Calculated properties

| compound | space group | system | method | remark | result | experiment |
|---|---|---|---|---|---|---|
| ordered MgGe0.5Si0.5N2 | I-4 | - | r2SCAN meta-GGA | - | a 4.633 Å; c-axis length 8.286 Å | - |
| CdIn2S4 | Ama2 | - | r2SCAN meta-GGA | - | a 8.074 Å; lattice parameter b 8.084 Å; c-axis length 11.26 Å; mass density 4.250 g/cm3; mean nearest-neighbour (NN) spacing 2.467 Å; average distance between In and its 4 nearest neighbours 2.489 Å | CdIn2S4 (Fd-3m): density = 5 g/cm³ |
| orthorhombic CrO4V | Cmcm | vanadium-site Hf, 16.7% Hf | r2SCAN meta-GGA | - | a 5.612 Å; lattice parameter b 8.301 Å; c-axis length 6.017 Å; average distance from the dopant site to its 4 nearest neighbors 1.929 Å; change in cell volume per atom 1.256 % | - |
| quartz (O2Si) | P3_221 | Si-site B, 1 in 9 | DFT-LDA | - | a 4.842 Å; c-axis length 5.300 Å; average distance from the dopant site to its 4 nearest neighbors 1.455 Å; change in cell volume per atom -3.541 % | - |
| ordered Sn0.375Si0.125Ge0.5 | P-43m | Sn-site Sb, 1 in 12 | DFT (PBE) | - | a 6.076 Å; average distance from the dopant site to its 4 nearest neighbors 2.718 Å; change in cell volume per atom 0.965 % | - |
| C5GeSi6 | P31m | - | r2SCAN meta-GGA | - | a 5.556 Å; c-axis length 5.276 Å | - |
| β-ClNZr | - | - | r²SCAN+D3(BJ) | - | a 3.604 Å; c-axis length 27.55 Å | a = 3.605, c = 27.672 Å (single crystal, single-crystal X-ray diffraction) |
| α-CsI3Sn | - | - | r2SCAN meta-GGA | - | a 6.243 Å; mass density 4.315 g/cm3; mean nearest-neighbour (NN) spacing 3.380 Å; average distance between I and its 2 nearest neighbours 3.122 Å | a = 6.219 Å (α, cubic perovskite, high-temperature phase, stable above 426 K) |
| CuMgO2 | Pmn2_1 | - | DFT (PBEsol) | - | a 3.302 Å; lattice parameter b 5.370 Å; c-axis length 5.196 Å; mass density 4.320 g/cm3; mean nearest-neighbour (NN) spacing 1.942 Å; minimum interatomic distance 1.926 Å | - |
| S2V | P-3m1 | - | PBE+D3(BJ) | - | a 3.138 Å; c-axis length 5.607 Å | a = 3.29, c = 5.66 Å (octahedral, metal-rich sample) |
| Cr3Si | Pm-3n | - | r2SCAN meta-GGA | - | a 4.472 Å | a = 4.555 Å (A15) |
| Al3GePd4 | R3 | - | DFT (PBEsol) | - | a 6.901 Å; c-axis length 8.398 Å; mass density 8.332 g/cm3; mean nearest-neighbour (NN) spacing 2.554 Å; average distance between Pd and its 7 nearest neighbours 2.608 Å | - |
| As2Cu2Sr | P-3m1 | As-site S, 16.7% S | r2SCAN meta-GGA | - | a 4.078 Å; c-axis length 7.061 Å; average distance from the dopant site to its 4 nearest neighbors 2.459 Å; change in cell volume per atom -1.376 % | - |
| ScSi2Yb | Amm2 | under +0.75% of biaxial strain in the (100) plane (on the ordered crystal's own axes) | DFT (PBE) | doubtful | a 3.734 Å | - |
| InGa2AlO6 | R3 | Zn substituting for In, 1 in 4 | DFT (PBEsol) | - | a 5.047 Å; c-axis length 13.55 Å; average distance from the dopant site to its 6 nearest neighbors 2.126 Å; change in cell volume per atom -1.078 % | - |
| RuNiGeSi | P21 | - | r2SCAN meta-GGA | - | a 4.643 Å; lattice parameter b 4.646 Å; c-axis length 4.707 Å; conventional unit-cell parameter β 90.42 degrees | - |
| AlGaO3 | Cc | - | r2SCAN meta-GGA | - | a 9.835 Å; lattice parameter b 5.595 Å; c-axis length 5.001 Å; mass density 3.493 g/cm3; mean nearest-neighbour (NN) spacing 1.739 Å; conventional unit-cell parameter β 90.89 degrees | - |
| SeSnTe | - | two-dimensional crystal | DFT (PBEsol) | - | a 3.905 Å; height difference Δz between the highest and lowest atoms 3.393 Å | - |
| ordered Hf0.25Zr0.25Ti0.5S2 | Pm | Ti-site Cu (site 1 of 2), 1 in 4 | DFT (PBEsol) | - | a 6.431 Å; lattice parameter b 3.700 Å; c-axis length 9.785 Å; average distance from the dopant site to its 7 nearest neighbors 2.608 Å; change in cell volume per atom 0.799 % | - |
| BeGeP4SnZn | I-4 | - | DFT (PBEsol) | - | a 5.398 Å; c-axis length 10.76 Å; mass density 4.128 g/cm3; mean nearest-neighbour (NN) spacing 2.253 Å; minimum interatomic distance 2.164 Å | - |
| S6Sn2Ti | C2/m | Sn-site Al, 1 in 6 | PBE+D3(BJ) | - | a 12.80 Å; lattice parameter b 3.557 Å; c-axis length 8.235 Å; average distance from the dopant site to its 6 nearest neighbors 2.438 Å; change in cell volume per atom -3.701 % | - |
| L10 PdZn | - | Pd-site Pt, 1 in 16 | DFT (PBE) | - | a 2.911 Å; c-axis length 3.412 Å; average distance from the dopant site to its 12 nearest neighbors 2.752 Å; change in cell volume per atom 0.068 % | - |
| MgZn3O4 | Amm2 | Mn substituting for Zn (site 1 of 2), 1 in 12 | DFT (PBE) | - | a 3.302 Å; lattice parameter b 7.924 Å; c-axis length 7.930 Å; average distance from the dopant site to its 4 nearest neighbors 2.050 Å; change in cell volume per atom 0.551 % | - |
| PtPdSe4 | P21/c | - | DFT (PBEsol) | - | a 5.737 Å; lattice parameter b 5.866 Å; c-axis length 7.758 Å; mass density 7.854 g/cm3; mean nearest-neighbour (NN) spacing 2.421 Å; conventional unit-cell parameter β 90.67 degrees | - |
| AlGa3In2N6 | P3m1 | - | DFT (PBE) | - | a 3.318 Å; c-axis length 16.31 Å | - |
| CSi5 | P-6m2 | As substituting for Si (site 5 of 5), 1 in 30 | r2SCAN meta-GGA | - | a 3.592 Å; c-axis length 18.02 Å; average distance from the dopant site to its 4 nearest neighbors 2.353 Å; change in cell volume per atom 0.611 % | - |
| Ga5InP6 | Cm | - | DFT (PBEsol) | - | a 6.748 Å; lattice parameter b 11.69 Å; c-axis length 6.748 Å; mass density 4.295 g/cm3; mean nearest-neighbour (NN) spacing 2.365 Å; conventional unit-cell parameter β 109.5 degrees | - |
| ordered Sc0.8In0.2N | C2/m | - | DFT (PBEsol) | - | a 10.53 Å; lattice parameter b 3.192 Å; c-axis length 7.788 Å | - |
| TaNbAl6 | P4/mmm | Zn substituting for Al (next to 8 Al and 4 Ta), 16.7% Zn | DFT (PBE) | - | a 3.845 Å; c-axis length 8.654 Å; average distance from the dopant site to its 12 nearest neighbors 2.820 Å; change in cell volume per atom -0.051 % | - |
| CdMg6O7 | R-3m | - | r2SCAN meta-GGA | - | a 3.017 Å; c-axis length 52.35 Å | - |
| Sb2Se2Te | - | two-dimensional crystal | DFT (PBEsol) | - | a 4.075 Å; height difference Δz between the highest and lowest atoms 7.124 Å | - |
| LaNdH6 | R-3m | - | DFT (PBE) | - | a 3.866 Å; c-axis length 18.94 Å | - |